Formula & Symmetry & Case & Theory & Remark & Result & experiment \\
\hline
tetragonal Mn8Ir & I4/mmm, tetragonal & - & PBEsol & not the ground state; doubtful & atomic volume 11 Å³/atom & - \\
rutile-type CrO2 & - & - & r2SCAN & not the ground state & atomic volume 9 Å³/atom & volume = 9.50 Å³/atom (diffraction) \\
orthorhombic Ga4Ca2Na & Immm, orthorhombic & - & PBEsol & - & formation enthalpy -0.3 eV/atom & - \\
Hf3ZrPd4Ge4 & Cm & +0.5% uniaxial strain along [100] & r2SCAN & - & DOS within ~0.4 eV of EF 0.241 states/eV per atom; E(ε) − E(0) 0.221 meV/atom; uniaxial tensile stress (negative in compression) 0.819 GPa & - \\
hexagonal CoNi3 & P63/mmc, hexagonal & +2.4% (0001) biaxial strain, out-of-plane dimension fixed & HSE06 & doubtful: the cells may be in different spin or electronic states, so their differences needn't come from the stated change & total magnetic moment per atom 1.1 μ_B/atom & unstrained Co0.25Ni0.75 (alloy, fcc, Fm-3m): saturation moment per atom = 0.876 μB (298 K) \\
trigonal As2Se3 & P-3m1, trigonal & - & vdW-DF3-opt2 & - & elastic constant C33 48.01 GPa; elastic constant C44 8.77 GPa; Poisson's ratio (Hill) 0.293 & As2Se3 (amorphous): Poisson's ratio = 0.297 (glass) \\
tetragonal ScGd2O2 & I4/mmm, tetragonal & - & PBEsol & - & formation enthalpy -2.1 eV/atom & - \\
tetragonal Sn2AgNi4Sb & I4/mmm, tetragonal & - & HISS & - & atomic volume 17 Å³/atom & - \\
rhombohedral CoCl3 & R-3, rhombohedral & - & GW (G0W0@HSE06) & - & calculated energy gap 4.6 eV & - \\
tetragonal Ru4WV5 & P4/mmm, tetragonal & - & PET-OMat-S (machine-learned potential) & - & bulk modulus B0 231 GPa & - \\
tetragonal Al4CoPt5 & P4/mmm, tetragonal & - & vdW-DF-C09 & - & calculated energy gap 0.0 eV & - \\
tetragonal MoSrPO2 & P4/mmm, tetragonal & 4 GPa & LDA & - & DOS within ~0.2 eV of EF 0.304 states/eV per atom & - \\
trigonal VTaHf5C3 & P3m1, trigonal & 1.5 GPa & r2SCAN & - & total magnetic moment per atom 0.2 μ_B/atom & - \\
rhombohedral Al5B2P2As5 & R3m, rhombohedral & - & GFN1-xTB (tight binding) & - & atomic volume 19 Å³/atom & - \\
monoclinic Pt6Ag3Ni2Co & Pm, monoclinic & - & r2SCAN & - & DOS within ~0.4 eV of EF 0.761 states/eV per atom; degree of spin polarisation around EF -41.19 %; largest on-site spin moment 2.298 μB & - \\
rhombohedral LaLiTe2 & R-3m, rhombohedral & - & HSE06 & - & calculated direct gap Eg,dir 2.635 eV; harmonic average of the effective mass of holes over crystal directions 0.556 m_0 & - \\
GdTe2 & P4/nmm & +2% uniaxial strain along [001] & WC & doubtful & DOS within ~0.2 eV of EF 0.909 states/eV per atom & - \\
NaBa4Ta3O12 & Im-3m & +1.5% shear strain between [110] and [001] & r2SCAN+rVV10 & doubtful & harmonic average of the effective mass of holes over crystal directions 1.105 m_0 & - \\
tetragonal V6ON5 & I4/mmm, tetragonal & - & r2SCAN & doubtful & formation enthalpy -1.0 eV/atom & - \\
trigonal Bi4As2O3 & P-3m1, trigonal & - & SevenNet-l3i5+D3(BJ) (machine-learned potential) & - & formation enthalpy -0.5 eV/atom & - \\
monoclinic C4H8N2Te4 & C2/m, monoclinic & - & HSE06+D3(BJ) & - & calculated energy gap 0.0 eV & - \\
LuIn3C3 & P63/mmc & - & r2SCAN & - & harmonic average of the effective mass of holes over crystal directions 0.160 m_0; Hill shear modulus 81.79 GPa; Young's modulus E in the Hill approximation 201.1 GPa; elastic constant C11 267.5 GPa; elastic constant C12 96.83 GPa & - \\
orthorhombic Ni5FeV2 & Cmmm, orthorhombic & - & PBEsol & - & DOS within ~0.2 eV of EF 0.885 states/eV per atom; degree of spin polarisation around EF -43.17 %; largest on-site spin moment 1.734 μB & - \\
Fe3Se4 & Fd-3m & - & r2SCAN & not the ground state; doubtful: two programs disagree under PBEsol & largest on-site spin moment 3.275 μB & Fe3Se4 (monoclinic, pseudo NiAs type, C2/m): ordered moment = 2.89 μB (powder, for Fe, 4.2 K, Fe(1) site, 2(c), neutron diffraction) \\
RbLaSe2 & R-3m & - & PBEsol & - & Debye temperature from elastic wave velocities 209.5 K & - \\
monoclinic CrMo2WC4 & Cm, monoclinic & - & r2SCAN & - & DOS within ~0.4 eV of EF 0.239 states/eV per atom; energy difference ΔE with respect to the Pmm2 arrangement having 44% dissimilar-atom pairs 3.147 meV/atom & - \\
Ta2Co3Cu & R-3m & - & LDA & - & DOS within ~0.2 eV of EF 1.075 states/eV per atom & - \\
MgY2Ag & Ima2 & - & PBEsol & - & calculated energy gap 0.0 eV & - \\
trigonal ordered Cs0.5K2.5As & P3m1, trigonal & - & HSE06 & - & calculated energy gap 0.6 eV & - \\
LaAu4In3 & P4/mmm & - & HISS & without LO-TO splitting & highest Γ-point phonon frequency 182 cm⁻¹ & - \\
KPdF3 & Pm-3m & - & PET-MAD-S 1.6 (machine-learned potential) & - & atomic volume 15 Å³/atom & - \\
orthorhombic Ga6Ta5 & Cmmm, orthorhombic & 20 GPa & r2SCAN & - & maximum distance from Ga to its first-shell neighbors 2.828 Å; relative volume change -9.202 % & - \\